| crystal | space group | system | method | cell volume per atom [Å^3/atom] | observed |
|---|---|---|---|---|---|
| KBaAs | P63/mmc | - | HSE | 33.5 | - |
| MgCdCu | P4/nmm, no. 129 | - | GGA-PBEsol | 17.1 | - |
| BaCaAu2Zn2 | C2/m, no. 12 | - | r²SCAN | 24.6 | - |
| HfPtZn2 | Fm-3m, no. 225 | - | LAK | 15.9 | - |
| MgAl2Se4 | R-3m, no. 166 | - | r²SCAN+rVV10 | 24.0 | - |
| Na7SbO6 | R3, no. 146 | - | r²SCAN+D3(BJ)-ATM | 12.7 | - |
| B20 NiSi | P2_13, no. 198 | +2.4% strain applied along the [001] axis | PET-MAD-S 1.6 (machine-learned potential) | 11.2 | unstrained NiSi (Pnma): volume = 12.10 Å³/atom (diffraction) |
| Ga2BP3 | Imm2, no. 44 | - | HISS | 16.8 | - |
| Mg2LaY3 | P4/mmm, no. 123 | - | r²SCAN | 30.4 | - |
| Nb2Co2GaBi | I-42d, no. 122 | - | GGA-PBEsol | 16.6 | - |
| Y2ScAl6 | P6/mmm | - | PET-OMAD-S (machine-learned potential) | 19.6 | - |
| LaYCu2In6 | Amm2, no. 38 | - | PET-MAD-S 1.6 (machine-learned potential) | 23.0 | - |
| ZrTa2N | P4/nmm | - | MS-B86bl | 15.3 | - |
| Zr2PdAl3 | R-3m, no. 166 | +1.5% strain applied along the [1-100] axis | GGA-PBEsol | 17.2 | - |
| Ge2Sn | I-4m2, no. 119 | - | r²SCAN | 26.8 | - |
| In2AlGaN3As | Pm, no. 6 | - | LDA | 15.2 | - |
| SrCP2 | R-3m | - | GGA-PBEsol | 29.8 | - |
| GeBi2S4 | R-3m, no. 166 | - | rVV10 | 25.2 | - |
| AgNi2AlO4 | I-42m, no. 121 | - | HSE03 | 11.9 | - |
| 1T-HfS2 | P-3m1 | - | PET-OMAD-S+D3(BJ) (machine-learned potential) | 20.3 | - |
| half-Heusler LaPtBi | F-43m, no. 216 | - | r²SCAN | 27.8 | - |
| Rb4SSe | R-3m, no. 166 | - | LDA | 37.5 | - |
| Sc2S | P-3m1, no. 164 | +3.6% strain applied along the [1-100] axis | HSE | 21.0 | - |
| Cs2NaIrF6 | Fm-3m, no. 225 | - | PET-MAD-S 1.6 (machine-learned potential) | 16.7 | - |